Pt2B (P63/mmc), +2.25% biaxial strain in the (0001) plane by PET-OMat-S (machine-learned potential) => volume 13.3 Å³ per atom
InS (No. 58), +0.5% biaxial strain in the (100) plane by r2SCAN => volume 24.8 Å³ per atom [observed: unstrained InS (Pnnm): volume = 23.29 Å³/atom (diffraction)]